1. WVO4 in I-4m2: optB88-vdW density of states N(E) averaged over approximately EF ± 0.2 eV 0.510 states/eV per atom, spin polarization P close to the Fermi level 74.38 %, maximum local spin moment 2.008 Bohr magnetons
2. zirconium disulphide (ZrS2) in P-3m1: PBE+D3(BJ) electron band mass 0.58 m_e
3. BaCaYTaO6 in F-43m: DFT-PBE (remark: without LO-TO splitting) maximum zone-center phonon frequency (no LO-TO splitting) 826 cm-1
4. SnC7 in P-43m: GFN1-xTB (tight binding) (remark: without LO-TO splitting) maximum zone-center phonon frequency (no LO-TO splitting) 1262 cm-1
5. gamma-CuI in F-43m: PBE+D2 ΔEf -0.31 eV per atom [measured: formation enthalpy = -67.8 kJ/mol (marshite, 298 K)]
6. Co in Fd-3m: RPBE cell volume per atom 11.9 A^3/atom [measured: Co (Fm-3m): volume = 11.13 Å³/atom (diffraction)]
7. lanthanum yttrium sulfide (LaYS3) in P3m1, +3.6% axial strain along [0001] at fixed cross-section: hybrid DFT (HSE06) calculated electronic band gap 2.97 eV [measured: unstrained LaYS3 (P21/m): band gap = 2.0 eV (at an unstated temperature)]
8. lead zirconate titanate 50/50 (Pb2ZrTiO6) in Pmm2, under uniaxial strain of -0.75% in the [100] direction: SevenNet-0 (machine-learned potential) cell volume per atom 14.5 A^3/atom
9. tetragonal argentic oxide, ε_biax = +1.5% in the (100) plane: DFT-PBEsol cell volume per atom 13.3 A^3/atom [measured: unstrained AgO (I41/a): volume = 13.31 Å³/atom (diffraction)]
10. ScNbCS in R3m: PET-OMAD-S (machine-learned potential) cell volume per atom 13.9 A^3/atom
11. zinc-blende AlP in F-43m, +2.25% shear strain between [110] and [001]: PET-OMAD-S (machine-learned potential) softest optical mode frequency at q = 0 (negative if unstable) 429.2 cm-1
12. zirconium(IV) silicate (ZrSiO4) in Pnc2, using the ZrTiO4 cell parameters: DFT-PBEsol electron band mass 1.15 m_e
13. ordered Sn0.2Si0.3Ge0.5 in R3m: PET-OMAD-S (machine-learned potential) Hill shear modulus 31.04 GPa, E_VRH 79.80 GPa, elastic stiffness c11 107.8 GPa, elastic stiffness c12 40.58 GPa, elastic stiffness c13 35.21 GPa, elastic stiffness c33 120.3 GPa
14. Pd5NiGe3 in Amm2, ε_biax = -2.4% in the (001) plane: TPSS cell volume per atom 14.2 A^3/atom
15. full-Heusler TaRu2Al, under 10 GPa pressure: MS2 cell volume per atom 13.9 A^3/atom
16. L10 MgIn, ε_biax = +2% in the (110) plane: WC density of states N(E) averaged over approximately EF ± 0.2 eV 0.410 states/eV per atom, Fermi-surface average of vF 12.52 10⁵ m/s, strain energy 4.994 meV per atom, mean biaxial stress (tension positive) 1.676 GPa